{"formula": "Al₂Ru", "sg": "I4/mmm, #139", "case": "uniaxial [110] strain of -2.25%, laterally clamped", "xc": "MACE-MPA-0 (machine-learned potential)", "energy relative to the unstrained structure [meV atom⁻¹]": 7.662, "σ_uniaxial (tensile > 0) [GPa]": -8.216}
{"formula": "zinc-blende BP", "sg": "F-43m", "xc": "r²SCAN", "average κL at 300 K [W m-1 K-1]": 461.4, "average lattice thermal conductivity of the isotopically pure crystal at 300 K [W m-1 K-1]": 512.0, "experiment": "thermal conductivity 350 W/(m K) (300 K)"}
{"formula": "ZrZn₂O₄", "sg": "Fd3̄m, #227", "xc": "r2SCAN+rVV10", "theoretical band gap [eV]": 3.47}
{"formula": "AlGa₂Mn₃", "sg": "Cmmm, #65", "case": "sheared by +1.5% between the [010] and [001] axes", "xc": "HSE", "remark": "doubtful", "energy relative to the unstrained structure [meV atom⁻¹]": 0.481, "shearing stress (τ) [GPa]": 0.625}
{"formula": "AuMgSrSi₂", "sg": "F222, #22", "xc": "r²SCAN", "V/N [Å^3/atom]": 20.5}
{"formula": "InAuTi", "sg": "F4̄3m, #216", "xc": "PET-OMAD-S (machine-learned potential)", "formation energy per atom [eV/atom]": -0.30}
{"formula": "Ge₂O₃", "sg": "R3̄, #148", "xc": "LDA", "V/N [Å^3/atom]": 12.8}
{"formula": "Ti3In5", "sg": "Pmmm", "xc": "HSE", "V/N [Å^3/atom]": 19.8}
{"formula": "Co8Sn", "sg": "I4/mmm", "xc": "AM05", "remark": "doubtful: it includes the strain energy of another functional's geometry", "formation energy per atom [eV/atom]": 0.04}
{"formula": "TaNbGe2Si2", "sg": "Amm2", "xc": "AM05", "DOS within ~0.2 eV of EF [states/eV per atom]": 0.296}
{"formula": "SnCeMg", "sg": "I4/mmm, #139", "case": "+3% biaxial strain parallel to (100), zero out-of-plane strain", "xc": "HSE", "magnetic moment [μB per atom]": 0.38}
{"formula": "YLa₄Si₂O₁₂", "sg": "Cm, #8", "xc": "GGA-PBEsol", "polycrystalline transverse sound velocity [km s⁻¹]": 3.197, "Debye temperature from elastic constants [K]": 446.4}
{"formula": "Rb2SrSe2O8", "sg": "R-3m", "xc": "GGA-PBEsol", "remark": "doubtful", "hole effective mass mh* harmonically averaged over directions [m_0]": 4.329}
{"formula": "SnCdTl₂Te₄", "sg": "I4̄2m, #121", "xc": "PBE0-1/3+SOC", "theoretical band gap [eV]": 1.12}
{"formula": "Se₂I", "sg": "C2/m, #12", "xc": "rVV10", "V/N [Å^3/atom]": 31.9}
{"formula": "HgNiF₆", "sg": "R3̄, #148", "xc": "r²SCAN", "theoretical band gap [eV]": 1.83}
{"formula": "Hg₂Cd₂MgTe₅", "sg": "R3m, #160", "case": "(0001)-plane biaxial strain: +1%", "xc": "PET-OMat-S+D3(BJ) (machine-learned potential)", "energy relative to the unstrained structure [meV atom⁻¹]": 1.428, "average in-plane normal stress (+ tensile, − compressive) [GPa]": 0.670}
{"formula": "La2Ni2SiP", "sg": "P-6m2", "xc": "HSE", "formation energy per atom [eV/atom]": -1.02}
{"formula": "GaAlSe3", "sg": "R32", "xc": "r²SCAN", "V/N [Å^3/atom]": 21.0}
{"formula": "AgZrSe2", "sg": "P-3m1", "xc": "r2SCAN-L", "V/N [Å^3/atom]": 21.9}
{"formula": "IrSbTe", "sg": "P2₁3, #198", "xc": "vdW-DF3-opt1", "V/N [Å^3/atom]": 22.4}
{"formula": "Ag₇CuBa₄", "sg": "Fmm2, #42", "xc": "SevenNet-0 (machine-learned potential)", "formation energy per atom [eV/atom]": -0.30}
{"formula": "In₃P₂Sb", "sg": "Imm2, #44", "xc": "HSE", "me* [m_0]": 0.05}
{"formula": "GaCo₄Fe₃", "sg": "P4/mmm, #123", "xc": "r²SCAN", "formation energy per atom [eV/atom]": -0.26}
{"formula": "LaRu2Ga3", "sg": "P6/mmm", "xc": "PET-MAD-S 1.6 (machine-learned potential)", "formation energy per atom [eV/atom]": -0.52}
{"formula": "D022 VPd3", "sg": "I4/mmm", "case": "-1% biaxial strain in the (001) plane", "xc": "MACE-MPA-0 (machine-learned potential)", "V/N [Å^3/atom]": 14.7, "experiment": "unstrained VPd3 (I4/mmm): volume 14.34 Å³/atom (diffraction)"}
{"formula": "PtPdNa₄H₄", "sg": "Cmmm, #65", "xc": "PET-MAD-S 1.6 (machine-learned potential)", "lowest zone-center optical phonon frequency (negative if imaginary) [cm⁻¹]": 34.49}
{"formula": "Sn₂Pb₃S₂Se₃", "sg": "R3m, #160", "xc": "SevenNet-0 (machine-learned potential)", "remark": "without LO-TO splitting", "highest optical phonon frequency at Γ [cm⁻¹]": 194}
{"formula": "GaKTe₂", "sg": "I4̄2d, #122", "xc": "B1WC", "theoretical minimum direct band gap [eV]": 2.228}
{"formula": "NiCu4", "sg": "I4/m", "case": "+2.4% biaxial strain in the (001) plane, other dimensions held", "xc": "GGA-PBEsol", "lowest zone-center optical phonon frequency (negative if imaginary) [cm⁻¹]": 154.2}
{"formula": "GaLiPdBa", "sg": "R3m, #160", "case": "in the unit cell of BaPdCuGa", "xc": "GGA-PBEsol", "remark": "without LO-TO splitting", "highest optical phonon frequency at Γ [cm⁻¹]": 398}
{"formula": "InIr₂Sc₃", "sg": "P4/mmm, #123", "xc": "r²SCAN", "crystallographic density Dx [g/cm^3]": 9.376, "mean nearest-neighbour distance [Å]": 2.826, "length of lattice vector a [Å]": 3.139, "cell parameter along the c axis [Å]": 11.40, "mean In-site bond distance (CN = 14) [Å]": 3.321}